Computed values

Cs2PtCl2Br2 (space group Pmm2) by vdW-DF3-opt2 → computed smallest valence-to-conduction band gap at the same k-point 1.671 eV
Cu$_{2}$HgSiSeTe$_{3}$ (space group Cm) by HSE06 → computed smallest valence-to-conduction band gap at the same k-point 0.830 eV
H$_{2}$Cd$_{2}$O$_{3}$ (space group P$\bar{3}$m1) by rVV10 → computed smallest valence-to-conduction band gap at the same k-point 0.547 eV
Pb$_{2}$LaNbO$_{6}$ (space group I4/m), lattice parameters set to Ba$_{2}$LaNbO$_{6}$ values by MN12-SX → computed smallest valence-to-conduction band gap at the same k-point 3.119 eV
ottemannite (Sn$_{2}$S$_{3}$) by HSE06 → computed smallest valence-to-conduction band gap at the same k-point 1.720 eV
α-AgGaO2 (space group R-3m), +2% uniaxial strain along [11-20] by HSE06 → computed smallest valence-to-conduction band gap at the same k-point 3.407 eV, strain energy 2.998 meV per atom, uniaxial stress (tension positive) 3.905 GPa [experimental value: unstrained AgGaO2 (β, cristobalite structure, Pna21): band gap = 2.18 eV]
Zn$_{2}$SSe (space group P3m1), +2.25% uniaxial deformation along [0001], cell otherwise fixed by PBE0 → computed smallest valence-to-conduction band gap at the same k-point 3.145 eV
Ba$_{2}$GeO$_{4}$ (space group I4/mmm), lattice parameters set to Ba$_{2}$SnO$_{4}$ values by HSE06 → computed smallest valence-to-conduction band gap at the same k-point 4.003 eV
Sc$_{2}$GaN$_{3}$ (space group P2/m) by HSE06 → computed smallest valence-to-conduction band gap at the same k-point 1.709 eV
In$_{2}$GaAl$_{2}$Sb$_{5}$ (space group I$\bar{4}$m2) by r²SCAN → computed smallest valence-to-conduction band gap at the same k-point 0.679 eV
ZrTiGe2O8 (space group Immm) by DD-RSH-CAM+SOC → computed smallest valence-to-conduction band gap at the same k-point 4.319 eV
Sr2ZnMoO6 (space group I4/m) by HSE06 → computed smallest valence-to-conduction band gap at the same k-point 3.901 eV
4H-SnS$_{2}$ (space group P6$_{3}$mc), +4.5% equibiaxial strain in (0001) by GW (G0W0@PBE) → computed smallest valence-to-conduction band gap at the same k-point 1.554 eV [experimental value: unstrained SnS2 (CdI2 type (C6), P-3m1): smallest direct gap = 2.88 eV (direct transition, optical absorption)]
CdAl$_{4}$As$_{4}$Se (space group R3m) by B3PW91 → computed smallest valence-to-conduction band gap at the same k-point 2.732 eV
Cs$_{4}$Sn$_{3}$PbSb$_{4}$ (space group P3m1), -2.4% equibiaxial strain in (10$\bar{1}$0) by evGW@r2SCAN → computed smallest valence-to-conduction band gap at the same k-point 0.395 eV
B$_{2}$AlP$_{2}$As (space group I$\bar{4}$m2) by r²SCAN → computed smallest valence-to-conduction band gap at the same k-point 0.936 eV
In$_{4}$Se$_{3}$S (space group R3m), external pressure of 1 GPa by HSE06+D3(BJ) → computed smallest valence-to-conduction band gap at the same k-point 1.278 eV
GeSi2C3 (space group Cm) by r²SCAN → computed smallest valence-to-conduction band gap at the same k-point 2.147 eV
YInCu$_{2}$Te$_{4}$ (space group P2/m) by HSE06 → computed smallest valence-to-conduction band gap at the same k-point 0.600 eV, directional harmonic mean hole mass ⟨1/m$_{h}$*⟩⁻¹ 0.306 m_0
InBiS4 (space group P2/c) by HSE06 → computed smallest valence-to-conduction band gap at the same k-point 0.697 eV, directional harmonic mean hole mass ⟨1/m$_{h}$*⟩⁻¹ 0.235 m_0
SnS (space group P6$_{3}$mc), lattice parameters set to SnSe values by HISS → computed smallest valence-to-conduction band gap at the same k-point 1.160 eV [experimental value: unstrained SnS (alpha-SnS, orthorhombic Pnma): smallest direct gap = 1.39 eV (single crystal, 27 K, spectroscopic ellipsometry)]
ScAlN$_{2}$ (space group R3m), ε_[0001] = +3%, uniaxial by PBEsol → computed smallest valence-to-conduction band gap at the same k-point 3.082 eV
Ba2TlInBr5Cl (space group P1), on the lattice of Sr2TlInBr5Cl by DD-RSH-CAM → computed smallest valence-to-conduction band gap at the same k-point 5.054 eV
NaMg$_{2}$AlSe$_{4}$ (space group I$\bar{4}$2m), lattice parameters set to NaMg$_{2}$AlS$_{4}$ values by r²SCAN → computed smallest valence-to-conduction band gap at the same k-point 3.541 eV
monoclinic InTaO$_{4}$, +1% (001) biaxial strain, out-of-plane dimension fixed by optB86b-vdW → computed smallest valence-to-conduction band gap at the same k-point 3.763 eV
In2O3 (space group Pbcn), +4.5% biaxial strain in the (001) plane by PBE0 → computed smallest valence-to-conduction band gap at the same k-point 2.668 eV [experimental value: unstrained In2O3 (cubic bixbyite, Ia-3): band gap = 2.7 eV (single crystal, photoemission)]
CaZrN2 (space group R-3m), at 12 GPa by HSE06 → computed smallest valence-to-conduction band gap at the same k-point 1.983 eV
Fr2TlInCl6 (space group Fm-3m) by PBE0-1/3 → computed smallest valence-to-conduction band gap at the same k-point 5.607 eV
InGaSSe$_{2}$ (space group Cc), -1.5% (010) biaxial strain, out-of-plane dimension fixed by HSE06 → computed smallest valence-to-conduction band gap at the same k-point 2.133 eV
open-framework Si (Si24) (space group Cmcm), +3.38% shear strain between [010] and [001] by WC → computed smallest valence-to-conduction band gap at the same k-point 0.507 eV [experimental value: unstrained Si (Cmcm): smallest direct gap = 1.51 eV (single crystal, optical absorption)]
SrHSI (space group P6$_{3}$mc) by MN15 → computed smallest valence-to-conduction band gap at the same k-point 5.709 eV
Sc$_{3}$CuO$_{6}$ (space group P$\bar{1}$), -1.5% equibiaxial strain in (010) by HSE06 → computed smallest valence-to-conduction band gap at the same k-point 2.427 eV